compound, symmetry, measured, theory, remark, result
ordered LiMg0.25Hg0.75, Im-3m, -, MACE-MPA-0 (machine-learned potential), -, shear modulus (Hill average) 16.01 GPa; Young's modulus (Hill average) 40.34 GPa; highest zone-centre vibration of the computed cell 345.9 cm⁻¹; energy of mixing from LiHg and LiMg in the Pm-3m structure -10.75 meV/atom; Poisson's ratio (Hill average) 0.260; longitudinal speed of sound in a polycrystal 2.581 km/s
ordered Rb0.5K0.5H, R-3m, -, GGA-PBE, -, shear modulus (Hill average) 9.56 GPa; Young's modulus (Hill average) 22.98 GPa; elastic constant C11 25.08 GPa; elastic constant C12 6.56 GPa; elastic constant C13 6.87 GPa
Mg4Cs8Sb3AsI4, P1, -, PET-OMAD-S (machine-learned potential), -, shear modulus (Hill average) 4.23 GPa; Young's modulus (Hill average) 11.32 GPa; highest zone-centre vibration of the computed cell 317.3 cm⁻¹; energy of mixing from Cs2MgAsI and Cs2MgSbI in the Ima2 structure -0.098 meV/atom
cubic SnBaO3, Pm-3m, "shear modulus = 99.9 GPa (ceramic, 298 K, 95% dense), Young's modulus = 244 GPa (cubic, ceramic)", LAK, -, shear modulus (Hill average) 101.8 GPa; Young's modulus (Hill average) 251.2 GPa; elastic constant C11 280.2 GPa; elastic constant C12 95.18 GPa; elastic constant C44 108.6 GPa
Hf4Zr2Ni3Pt3Ge6, Pmm2, -, PET-OMat-S (machine-learned potential), -, shear modulus (Hill average) 67.41 GPa; Young's modulus (Hill average) 174.0 GPa; highest zone-centre vibration of the computed cell 248.3 cm⁻¹; energy of mixing from Zr2NiPtGe2 and Hf2NiPtGe2 in the P-4m2 structure -0.634 meV/atom
Ta2HfSi9C12, P31m, -, PET-OMat-S (machine-learned potential), -, shear modulus (Hill average) 78.96 GPa; Young's modulus (Hill average) 208.1 GPa; highest zone-centre vibration of the computed cell 825.5 cm⁻¹; energy of mixing from TaSi3C4 and HfSi3C4 in the P3m1 structure -6.078 meV/atom
SiGe3N4O2, P1, -, GGA-PBEsol, -, shear modulus (Hill average) 67.02 GPa; Young's modulus (Hill average) 160.3 GPa; highest zone-centre vibration of the computed cell 974.2 cm⁻¹; energy of mixing from Si2N2O and Ge2N2O in the Cmc21 structure 1.592 meV/atom
cubic Ag2O, -, -, MACE-MPA-0 (machine-learned potential), -, shear modulus (Hill average) 3.50 GPa; Young's modulus (Hill average) 10.31 GPa; elastic constant C11 65.05 GPa; elastic constant C12 58.58 GPa; elastic constant C44 3.69 GPa; Poisson's ratio (Hill average) 0.472
ScAlO3, R3c, "ScAlO3 (perovskite, Pnma): shear modulus = 140 GPa (isotropic aggregate)", SevenNet-0 (machine-learned potential), -, shear modulus (Hill average) 94.49 GPa; Young's modulus (Hill average) 242.1 GPa; elastic constant C11 352.6 GPa; elastic constant C12 160.8 GPa; elastic constant C13 106.5 GPa; elastic constant C33 247.5 GPa
ordered Mg0.5Zn0.5F2, Cmmm, -, GGA-PBE, -, shear modulus (Hill average) 41.08 GPa; Young's modulus (Hill average) 107.9 GPa
CaLa3In4, I4mm, -, PET-OMat-S (machine-learned potential), -, shear modulus (Hill average) 22.33 GPa; Young's modulus (Hill average) 57.14 GPa; highest zone-centre vibration of the computed cell 158.9 cm⁻¹; energy of mixing from CaIn and LaIn in the I4/mmm structure -7.505 meV/atom; Poisson's ratio (Hill average) 0.279; longitudinal speed of sound in a polycrystal 3.416 km/s
PtRu3O8, Cmmm, -, GGA-PBEsol, -, shear modulus (Hill average) 98.44 GPa; Young's modulus (Hill average) 264.2 GPa; Poisson's ratio (Hill average) 0.342
InTlPt10AsP, Pmm2, -, PET-OMat-S (machine-learned potential), -, shear modulus (Hill average) 51.30 GPa; Young's modulus (Hill average) 140.8 GPa; highest zone-centre vibration of the computed cell 305.0 cm⁻¹; energy of mixing from Pt10Tl2AsP and Pt10In2AsP in the Pmmm structure -0.478 meV/atom
ZrHf5N6, C2/m, -, PET-OMAD-S (machine-learned potential), -, shear modulus (Hill average) 153.4 GPa; Young's modulus (Hill average) 384.7 GPa; Poisson's ratio (Hill average) 0.254; longitudinal speed of sound in a polycrystal 6.000 km/s; transverse speed of sound in a polycrystal 3.446 km/s; elastic Debye temperature 505.8 K
GaIn2Se3, P1, -, PET-MAD-S 1.6+D3(BJ) (machine-learned potential), -, shear modulus (Hill average) 16.97 GPa; Young's modulus (Hill average) 42.94 GPa; Poisson's ratio (Hill average) 0.266
Nb3TaAsP3, Pmm2, -, PET-MAD-S 1.6 (machine-learned potential), -, shear modulus (Hill average) 96.68 GPa; Young's modulus (Hill average) 243.3 GPa; Poisson's ratio (Hill average) 0.258
WMoSi4, Cmme, -, PET-MAD-S 1.6 (machine-learned potential), -, shear modulus (Hill average) 176.4 GPa; Young's modulus (Hill average) 407.1 GPa; Poisson's ratio (Hill average) 0.154; longitudinal speed of sound in a polycrystal 7.271 km/s; transverse speed of sound in a polycrystal 4.650 km/s; elastic Debye temperature 642.0 K
In2Li2RbCs3Cl12, R3m, -, SevenNet-0 (machine-learned potential), -, shear modulus (Hill average) 5.22 GPa; Young's modulus (Hill average) 14.02 GPa; highest zone-centre vibration of the computed cell 283.0 cm⁻¹; energy of mixing from Cs2LiInCl6 and Rb2LiInCl6 in the R-3m structure 0.873 meV/atom; Poisson's ratio (Hill average) 0.343; longitudinal speed of sound in a polycrystal 2.587 km/s
SnHfMg2O6, R3, -, GGA-PBEsol, -, shear modulus (Hill average) 93.36 GPa; Young's modulus (Hill average) 236.7 GPa; elastic constant C11 302.2 GPa; elastic constant C12 121.7 GPa; elastic constant C13 104.3 GPa; elastic constant C33 267.6 GPa
CsRbAg2F6, I422, -, PET-MAD-S 1.6 (machine-learned potential), doubtful, shear modulus (Hill average) 21.61 GPa; Young's modulus (Hill average) 58.40 GPa; highest zone-centre vibration of the computed cell 416.6 cm⁻¹; energy of mixing from CsAgF3 and RbAgF3 in the I4/mcm structure 1.520 meV/atom; Poisson's ratio (Hill average) 0.351; longitudinal speed of sound in a polycrystal 4.190 km/s
Pd, Fm-3m, "shear modulus = 48 GPa (fcc, 293 K), Young's modulus = 117 GPa (cold worked), C11 = 227.1 GPa (single crystal, 300 K), C12 = 176.1 GPa (fcc, 0 K), C44 = 71.73 GPa (single crystal, 300 K), Poisson's ratio = 0.394 (fcc, 298 K, annealed)", GGA-PBEsol, -, shear modulus (Hill average) 51.19 GPa; Young's modulus (Hill average) 141.8 GPa; elastic constant C11 243.5 GPa; elastic constant C12 186.0 GPa; elastic constant C44 75.35 GPa; Poisson's ratio (Hill average) 0.385
Y4Sb2S3, P-6m2, -, GGA-PBEsol, "doubtful: differences from other cells or methods may come from unequal k-meshes, smearings or other settings", shear modulus (Hill average) 29.38 GPa; Young's modulus (Hill average) 76.62 GPa; elastic constant C11 100.1 GPa; elastic constant C12 52.13 GPa; elastic constant C13 45.74 GPa; elastic constant C33 98.75 GPa
CdTe, -, "shear modulus = 14.2 GPa, Young's modulus = 36.5 GPa, C11 = 53.3 GPa (cubic, single crystal, 300 K, ultrasonic or resonance frequency), C12 = 36.8 GPa (cubic, single crystal), C44 = 19.9 GPa (cubic, single crystal), Poisson's ratio = 0.4", vdW-DF-cx, -, shear modulus (Hill average) 12.01 GPa; Young's modulus (Hill average) 33.21 GPa; elastic constant C11 56.32 GPa; elastic constant C12 42.39 GPa; elastic constant C44 17.30 GPa; Poisson's ratio (Hill average) 0.382
WSiC2, P63mc, -, PET-OMat-S (machine-learned potential), -, shear modulus (Hill average) 82.66 GPa; Young's modulus (Hill average) 220.2 GPa; elastic constant C11 325.9 GPa; elastic constant C12 189.1 GPa; elastic constant C13 119.0 GPa; elastic constant C33 464.7 GPa
Sn8Cu5Au3, P2/m, -, PET-MAD-S 1.6 (machine-learned potential), -, shear modulus (Hill average) 27.02 GPa; Young's modulus (Hill average) 73.13 GPa; Poisson's ratio (Hill average) 0.353
AlScGaIn3N6, Cm, -, MACE-MPA-0 (machine-learned potential), -, shear modulus (Hill average) 56.61 GPa; Young's modulus (Hill average) 147.3 GPa; highest zone-centre vibration of the computed cell 649.7 cm⁻¹; energy of mixing from In3GaAl2N6 and In3GaSc2N6 in the Cm structure 12.14 meV/atom; Poisson's ratio (Hill average) 0.301; longitudinal speed of sound in a polycrystal 5.961 km/s
Cd6S3Te2Se, P31m, -, PET-OMat-S (machine-learned potential), -, shear modulus (Hill average) 14.29 GPa; Young's modulus (Hill average) 38.67 GPa; highest zone-centre vibration of the computed cell 245.0 cm⁻¹; energy of mixing from Cd2SSe and Cd2STe in the P3m1 structure -0.353 meV/atom; Poisson's ratio (Hill average) 0.353; longitudinal speed of sound in a polycrystal 3.514 km/s
W4S3O5, Cm, -, MACE-MPA-0+D3(BJ) (machine-learned potential), -, shear modulus (Hill average) 17.21 GPa; Young's modulus (Hill average) 45.53 GPa; Poisson's ratio (Hill average) 0.323
GaIn2B3N3P3, P31m, -, GGA-PBE, -, shear modulus (Hill average) 84.75 GPa; Young's modulus (Hill average) 209.9 GPa; highest zone-centre vibration of the computed cell 868.1 cm⁻¹; energy of mixing from InBNP and GaBNP in the P3m1 structure -1.841 meV/atom
ordered Sn0.5Si0.5O2, Cmmm, -, MACE-MPA-0+D3(BJ) (machine-learned potential), -, shear modulus (Hill average) 132.8 GPa; Young's modulus (Hill average) 336.0 GPa; Poisson's ratio (Hill average) 0.265; longitudinal speed of sound in a polycrystal 8.460 km/s; transverse speed of sound in a polycrystal 4.784 km/s; elastic Debye temperature 734.0 K
Ti2CoMgO6, R3, -, PET-OMat-S (machine-learned potential), -, shear modulus (Hill average) 73.04 GPa; Young's modulus (Hill average) 190.8 GPa; highest zone-centre vibration of the computed cell 679.1 cm⁻¹; energy of mixing from CoTiO3 and MgTiO3 in the R-3 structure 0.296 meV/atom; Poisson's ratio (Hill average) 0.306; longitudinal speed of sound in a polycrystal 7.776 km/s
GaAl6N7, R3m, -, SevenNet-0 (machine-learned potential), -, shear modulus (Hill average) 97.37 GPa; Young's modulus (Hill average) 250.9 GPa; elastic constant C11 364.4 GPa; elastic constant C12 131.8 GPa; elastic constant C13 97.84 GPa; elastic constant C33 396.9 GPa